DFT results

Cd2HgSTe2 (P3m1); r2SCAN; cell volume per atom 32 Å^3/atom
Zr₄TeS₃ (Pmm2); PBEsol; bulk elastic modulus 134 GPa
zircon (ZrSiO₄), biaxial ε∥ = +2%, (110) plane; r2SCAN (remark: without LO-TO splitting); top zone-centre optical mode 984 1/cm [lab value: unstrained ZrSiO4 (zircon, tetragonal, I41/amd): highest zone-centre phonon = 1008 cm⁻¹ (Raman spectroscopy)]
MgZnO₂ (P3m1), +1.5% strain applied along the [0001] axis; MACE-MPA-0 (machine-learned potential); E(ε) − E(0) 1.066 meV/atom; uniaxial tensile stress (negative in compression) 1.895 GPa
TiCuAl₆ (P4/mmm); PBEsol; lowest ω_opt(Γ) (< 0 if imaginary) 69.65 1/cm
Sc₄PdNi₂Cu (R3̄m), strained +1.5% in shear between [0001] and [11̄00]; PBEsol (remark: without LO-TO splitting); top zone-centre optical mode 262 1/cm
ZrO (P-62m), on the lattice of TiO; PBEsol; DOS near EF (about ±0.2 eV) 0.058 states/eV per atom; orientationally averaged unscreened plasma frequency 2.335 eV; ħω_p,ab 2.287 eV; c-axis Drude plasma frequency 2.426 eV; direction-averaged ρλ 59.98 10⁻¹⁶ Ω m²; resistivity–mean free path product in the basal plane 59.69 10⁻¹⁶ Ω m²
LaPd₄Pt (Cmmm); PET-OMat-S (machine-learned potential); ΔHf -0.6 eV atom⁻¹
BaCuSn₃ (I4mm); r2SCAN; unit-cell edge length a 4.944 Å; lattice constant c 11.02 Å; density ρ 6.870 g/cc; nearest-neighbor distance averaged over all atoms 2.862 Å
Ti₄PtAg (Cmmm); r2SCAN; cell volume per atom 16 Å^3/atom
TiZrTaS6 (P3m1); r²SCAN+D3(BJ); elastic stiffness c33 45.92 GPa; elastic stiffness c44 13.64 GPa; VRH Poisson's ratio 0.215
aluminum tantalate (AlTaO₄) (P2/c), cell parameters taken from AlVO₄; r2SCAN; theoretical direct band gap 4.551 eV
CaIn₂TiO₆ (R3), at 9 GPa; r2SCAN; static dielectric constant ε0 15
TiVC (P4/nmm); PBEsol; bulk elastic modulus 220 GPa
Sn2S2SeTe (P3m1); LDA+SOC (remark: doubtful: it includes the strain energy of another functional's geometry); ΔHf -0.3 eV atom⁻¹
Zr₃Mg (Pmmm); r2SCAN (remark: without LO-TO splitting); top zone-centre optical mode 246 1/cm
ReFePd (P3m1); PET-OMat-S (machine-learned potential) (remark: not the ground state); lowest ω_opt(Γ) (< 0 if imaginary) 73.15 1/cm
Ti₂Pt₂GeSi (P4̄m2), biaxial ε∥ = -1.2%, (001) plane; r2SCAN; cell volume per atom 17 Å^3/atom
TaCdI4 (C2/m); r2SCAN (remark: doubtful: it includes the strain energy of another functional's geometry); ΔHf -0.5 eV atom⁻¹
Cs2Pb2I5Br (Amm2); PBEsol; ΔHf -1.2 eV atom⁻¹
CMo₂ (P3̄m1); r2SCAN (remark: without LO-TO splitting); top zone-centre optical mode 601 1/cm
ScInS₂ (R3m); PBEsol (remark: without LO-TO splitting); top zone-centre optical mode 314 1/cm
InAl₆P₇ (Imm2); r²SCAN+D3(BJ)-ATM; ΔHf -0.7 eV atom⁻¹
BaNiSi (P4/nmm); AM05; DOS near EF (about ±0.4 eV) 0.751 states/eV per atom